Task: estimate the GFN1-xTB (tight binding) result for In5P2As3 (Cm) (at 6 GPa).
Answer: average volume per atom 25.2 Å3/atom

Q: What does PBEsol give for CdIn2O6Sn (R3)?
A: The elastic stiffness coefficient c13 is 105.2 GPa, the elastic stiffness coefficient c33 is 197.6 GPa, the elastic stiffness coefficient c44 is 49.11 GPa, the Poisson's ratio νH in the Hill approximation is 0.343, the longitudinal sound speed in the polycrystalline material is 5.659 km/s and the aggregate shear-wave velocity VS is 2.768 km/s.

Experimentally, unstrained CaMoO4 (tetragonal scheelite, I41/a) has a band gap of 3.79 eV (powder, UV-vis diffuse reflectance).
Q: What does r²SCAN give for scheelite-type CaMoO4 (I4_1/a) (+3% biaxial strain in the (110) plane, other dimensions held)?
A: The computed direct band gap is 3.812 eV.

Q: What does HSE06 give for La2TiNbGe2 (P-4m2) (-1% biaxial strain in the (001) plane)?
A: The average volume per atom is 23.7 Å3/atom.